[r2SCAN] NbPtSi2 (P4/nmm): theoretical density = 9.337 g/cm^3, nearest-neighbor distance averaged over all atoms = 2.575 Å, lattice constant a = 3.706 Å, c-axis length = 8.911 Å, avg. NN distance at the Pt site (8 neighbors) = 2.559 Å
[PET-OMat-S (machine-learned potential)] tetragonal LaMgY (I4mm, No. 107): v_t (polycrystal) = 2.055 km/s, Debye characteristic temperature from elastic data = 215.9 K
[PBEsol] Pb3ZnS4 (Amm2): frequency of the lowest Γ-point optical mode (negative values denote imaginary frequencies) = -72.53 1/cm
[HSE06] hexagonal Al₄Ca₃Sn₂ (P6̄2m, No. 189) (remark: doubtful: it includes the strain energy of another functional's geometry): heat of formation = -0.41 eV per atom
[r2SCAN] orthorhombic PtSi₂ (Pnnm, No. 58): resistivity ρ at 300 K = 27.2 micro-ohm cm
[PET-OMAD-S (machine-learned potential)] monoclinic CaCd₂Pt₄Y₃ (C2, No. 5): v_t (polycrystal) = 1.812 km/s, Debye characteristic temperature from elastic data = 219.0 K
[vdW-DF-cx+U+SOC] orthorhombic Br₂ClFrMn (Cmcm, No. 63) (remark: not the ground state): magnetic moment per atom = 1.00 μB/atom
[HSE06] orthorhombic C₂CaCu (Amm2, No. 38): atomic volume = 13.3 Å³/atom
[HSE06] In4Al2PSb5 (P3m1), -1.5% biaxial strain in the (0001) plane: atomic volume = 30.7 Å³/atom
[PBEsol] LiZrRhSi (F-43m): directional harmonic mean hole mass ⟨1/m_h*⟩⁻¹ = 0.949 m0, G_Hill = 76.88 GPa, isotropic Young's modulus in the Voigt–Reuss–Hill (VRH) scheme = 198.3 GPa, elastic stiffness constant C11 = 225.0 GPa, elastic stiffness constant C12 = 123.1 GPa
[PBEsol] orthorhombic NbTaV (Imma, No. 74): DOS near E_F (about ±0.4 eV) = 1.172 states/eV per atom, G_Hill = 51.76 GPa, isotropic Young's modulus in the Voigt–Reuss–Hill (VRH) scheme = 142.7 GPa, highest Gamma-point phonon wavenumber of the calculated cell = 341.9 1/cm, enthalpy of mixing ΔH_mix from the Fd3̄m end members NbV₂ and NbTa₂ = 10.29 meV per atom, Hill-averaged Poisson ratio = 0.379
[PET-OMat-S (machine-learned potential)] tetragonal CaRh₂Sc (P4/mmm, No. 123): G_Hill = 37.44 GPa, isotropic Young's modulus in the Voigt–Reuss–Hill (VRH) scheme = 98.40 GPa, elastic stiffness constant C11 = 142.8 GPa, elastic stiffness constant C12 = 67.44 GPa, elastic stiffness constant C13 = 59.17 GPa, elastic stiffness constant C33 = 138.3 GPa
[PET-OMat-S+D3(BJ) (machine-learned potential)] tetragonal HfO₄Ti (P4̄2₁m, No. 113): atomic volume = 11.5 Å³/atom
[HSE06+D3(BJ)] CH5NO2 (Pc), at 2 GPa: calculated smallest valence-to-conduction band gap at the same k-point = 6.412 eV
[SOGGA] orthorhombic Al₂Co₉Ga (Immm, No. 71): magnetic moment per atom = 0.99 μB/atom
[rVV10] triclinic BrI₇O₂Te₂ (P1, No. 1), on the lattice of W2O2I7Br (remark: without LO-TO splitting): highest-frequency Γ mode without LO–TO splitting = 656 1/cm
[r2SCAN] hexagonal AlPdTi (P6₃/mmc, No. 194): atomic volume = 15.2 Å³/atom
[r2SCAN+D4] AlBNP (Pmm2), -3% biaxial strain in the (010) plane: DOS near E_F (about ±0.2 eV) = 0.145 states/eV per atom, mean biaxial stress (tension positive) = -6.755 GPa
[r2SCAN+SOC] tetragonal CoSn₂ (I4/mcm, No. 140), -1.2% uniaxial strain along [100]: atomic volume = 17.9 Å³/atom; vs observed: unstrained CoSn2 (I4/mcm): volume 18.42 Å³/atom (diffraction)
[PET-OMat-S (machine-learned potential)] TiAgAl2 (P4mm): frequency of the lowest Γ-point optical mode (negative values denote imaginary frequencies) = 102.4 1/cm
[PET-OMAD-S (machine-learned potential)] rhombohedral Cs₄H₅K (R3̄m, No. 166) (remark: without LO-TO splitting): highest-frequency Γ mode without LO–TO splitting = 658 1/cm
[HSE06] PtIn2 (Fm-3m), +2.25% uniaxial strain along [110], other dimensions held: calculated electronic band gap = 0.00 eV
[HSE06] monoclinic AgPd₁₀Zn (C2/m, No. 12): calculated electronic band gap = 0.00 eV
[HSE06] BaWS4 (I41/amd): heat of formation = -1.15 eV per atom
[r2SCAN] V4GaC2P (P-6m2): DOS near E_F (about ±0.2 eV) = 0.501 states/eV per atom
[CHGNet 0.3.0 (machine-learned potential)] Cr2Mn (Cmcm), +0.8% biaxial strain in the (010) plane: strain-induced change in total energy = 0.521 meV per atom, mean biaxial stress (tension positive) = 0.817 GPa
[r2SCAN] ZnInGaSe2STe (P1): mean bond length at the S site for 3-fold coordination = 2.389 Å
[PBEsol] orthorhombic AgS₂Y (P2₁2₁2₁, No. 19), on the lattice of YAgSe2: calculated smallest valence-to-conduction band gap at the same k-point = 2.120 eV
[HSE06] monoclinic Al₄N₃Sb (P2₁, No. 4): calculated electronic band gap = 2.35 eV
[HSE06] tetragonal AgIn₂PSe₂ (I4̄m2, No. 119), -0.5% biaxial strain in the (001) plane: frequency of the lowest Γ-point optical mode (negative values denote imaginary frequencies) = 35.35 1/cm
[SevenNet-0 (machine-learned potential)] CdLaZnIn2 (I4mm): elastic stiffness constant C44 = 12.82 GPa, Hill-averaged Poisson ratio = 0.392, longitudinal sound velocity v_l (polycrystalline) = 3.167 km/s, v_t (polycrystal) = 1.337 km/s, Debye characteristic temperature from elastic data = 154.4 K
[WC] cubic AuInSn (F4̄3m, No. 216): DOS near E_F (about ±0.2 eV) = 0.352 states/eV per atom, Fermi-surface average of v_F = 10.84 10⁵ m/s